According to CHGNet 0.3.0 (machine-learned potential), hexagonal niobium diboride (+2% biaxial strain in the (11-20) plane) has a volume of 9.5 Å³/atom.
According to GFN1-xTB (tight binding), zinc-blende GaAs (F-43m) (-1.5% uniaxial strain along [110]) has a volume of 23.9 Å³/atom. When unstrained GaAs (F-43m) is measured, the volume is 22.59 Å³/atom (diffraction).
At the PBEsol level, lithium fluoride (at 3 GPa) shows a volume of 7.8 Å³/atom. In the lab, LiF (Fm-3m) at ambient pressure shows a volume of 8.17 Å³/atom (diffraction).
According to PBEsol, HT-lithium cobalt dioxide (at 1.5 GPa) has a volume of 7.8 Å³/atom. When LiCoO2 (R-3m) at ambient pressure is measured, the volume is 8.06 Å³/atom (diffraction).
At the PBEsol level, aluminium diboride (No. 191) shows a volume of 8.5 Å³/atom.
At the PBEsol level, the indium gallium oxide InGaO2 (No. 166) shows a volume of 12.7 Å³/atom.
At the PBEsol level, the scandium gallium nitride Sc2GaN3 (No. 164) shows a volume of 10.6 Å³/atom.
At the PBEsol level, B20 CoSi (P213) (at 4.5 GPa) shows a volume of 10.4 Å³/atom.
At the PET-OMAD-S (machine-learned potential) level, CsCl-type RuSi (Pm-3m) shows a volume of 12.3 Å³/atom.
According to LDA, D022 vanadium trialuminide has a volume of 14.1 Å³/atom.
According to LDA, the potassium sodium antimonide KNa2Sb (No. 225) (at 3 GPa) has a volume of 24.0 Å³/atom.
At the PET-OMAD-S (machine-learned potential) level, rock salt calcium monosulfide (No. 225) (at 1 GPa) shows a volume of 22.0 Å³/atom. In the lab, CaS (Fm-3m) at ambient pressure shows a volume of 23.03 Å³/atom (diffraction).
At the LDA level, wurtzite magnesium telluride (No. 186) shows a volume of 32.9 Å³/atom. Experiment gives it a volume of 32.42 Å³/atom (diffraction).
At the PET-OMat-S (machine-learned potential) level, molybdenum (-0.8% biaxial strain in the (001) plane) shows a volume of 15.6 Å³/atom. Experimentally, unstrained Mo (Im-3m) has a volume of 15.57 Å³/atom (diffraction).
At the PBEsol level, RbYS2 (R-3m) shows a volume of 26.4 Å³/atom. In the lab, RbYS2 (R-3m) shows a volume of 26.95 Å³/atom (302 K, diffraction).
At the PBEsol level, fergusonite lanthanum orthoniobate (No. 15) (at 8 GPa) shows a volume of 12.8 Å³/atom. In the lab, LaNbO4 (C2/c) at ambient pressure shows a volume of 13.85 Å³/atom (diffraction).
At the CHGNet 0.3.0 (machine-learned potential) level, cubic zirconium(III) nitride shows a volume of 12.3 Å³/atom. As measured, it has a volume of 11.99 Å³/atom (diffraction).
According to r2SCAN, metallic silver (at 3 GPa) has a volume of 16.8 Å³/atom. In the lab, Ag (Fm-3m) at ambient pressure shows a volume of 17.06 Å³/atom (diffraction).
At the PET-MAD-S 1.6 (machine-learned potential) level, WRu2 (I4/mmm) shows a volume of 14.4 Å³/atom.
At the PBEsol level, Ba2ClCuO2 (No. 166) (+1% uniaxial strain along [0001]) shows a volume of 24.3 Å³/atom. In the lab, unstrained Ba2ClCuO2 (R-3m) shows a volume of 24.99 Å³/atom (diffraction).
At the PBEsol level, Ta2NbN3 (P-6) shows a volume of 11.2 Å³/atom.
According to r2SCAN, C2SiZr (No. 160) (at 20 GPa) has a volume of 12.1 Å³/atom.
At the non-SCC DFTB (tight binding) level, stishovite (silicon(IV) oxide) (at 2 GPa) shows a volume of 7.4 Å³/atom. Measurements on SiO2 (P42/mnm) at ambient pressure find a volume of 7.79 Å³/atom (diffraction).
According to PET-OMat-S (machine-learned potential), tetragonal PbTiO3 (P4mm) (at 5 GPa) has a volume of 12.5 Å³/atom. In the lab, PbTiO3 (P4mm) at ambient pressure shows a volume of 12.62 Å³/atom (298 K, diffraction).